DFT results

3R-MoS2 [R3m], -0.5% biaxial strain in the (0001) plane by non-SCC DFTB+LJ (tight binding) → hole effective mass (harmonic mean over directions) 0.678 m_0; vs observed: unstrained MoS2 (2H, P63/mmc): hole mass = 0.8 m_e (in the basal plane, 20 K, ARPES)
HgCdSSe [P3m1, trigonal], -3% biaxial strain in the (0001) plane, other dimensions held by PBEsol → lowest optical-branch frequency at the BZ center (negative for an imaginary mode) 21.23 cm^-1
Ge₃As₄ [I4̄3d, cubic], -1.6% biaxial strain in the (001) plane by PBEsol → total energy per atom referenced to zero strain -0.222 meV/atom, mean in-plane stress σ_∥ (positive = tensile) -0.103 GPa
Pb2GeSn [R3m] by r2SCAN → DOS within ~0.2 eV of E_F 0.175 states/eV per atom, mean carrier speed at the Fermi energy 6.631 10⁵ m/s
B20 MnSi [P213] by MS2 → DOS within ~0.2 eV of E_F 0.326 states/eV per atom, degree of spin polarisation around E_F -98.53 %, maximum spin magnetic moment on a single atom 1.064 Bohr magnetons; vs observed: ordered moment = 0.4 μB (B20, for Mn, approximate, low-temperature helical phase)
In₂SbBr [P6̄m2, hexagonal] by rev-vdW-DF2 → D_calc 5.245 g/cm^3, average nearest-neighbor distance 2.901 Å, unit-cell edge length a 3.866 Å, length of lattice vector c 21.09 Å, mean distance d_avg of the 3 nearest atoms from the Sb site 2.932 Å
TiWSSe₃ [P3m1, trigonal] by GFN1-xTB (tight binding) → compression modulus 53 GPa
W2ReS6, sheet by MACE-MPA-0 (machine-learned potential) → heat of formation -0.69 eV atom⁻¹
β-tin Si by PBE → D_calc 3.030 g/cm^3, average nearest-neighbor distance 2.507 Å, unit-cell edge length a 4.838 Å, length of lattice vector c 2.630 Å, closest interatomic contact involving silicon 2.507 Å; vs observed: Si (cubic, Fd-3m): density = 2.33 g/cm³ (298 K)
PdCo [P4/mmm, tetragonal] by LDA → DOS within ~0.2 eV of E_F 1.207 states/eV per atom, mean carrier speed at the Fermi energy 3.440 10⁵ m/s, degree of spin polarisation around E_F -73.32 %, maximum spin magnetic moment on a single atom 1.734 Bohr magnetons; vs observed: Co0.5Pd0.5 (alloy, Fm-3m): ordered moment = 1.97 μB (for Co, magnetic diffuse neutron scattering)
SiC [P6̄m2, hexagonal], +2% uniaxial strain along [1-100] by r2SCAN+rVV10 → unit-cell edge length a 3.121 Å, length of lattice vector c 6.815 Å, D_calc 2.348 g/cm^3, average nearest-neighbor distance 1.786 Å, shortest C–neighbor distance in the first coordination shell 1.786 Å, longest C–neighbour distance in the first coordination sphere 1.799 Å; vs observed: unstrained SiC (4-layer polytype, P63mc): density = 3.2 g/cm³ (ceramic, sintered, mixed 4H/6H, powder with 1.69 wt% O)
CuCo2 [P-3m1] by r2SCAN → DOS within ~0.2 eV of E_F 0.532 states/eV per atom, mean carrier speed at the Fermi energy 5.017 10⁵ m/s, degree of spin polarisation around E_F -50.39 %, maximum spin magnetic moment on a single atom 1.805 Bohr magnetons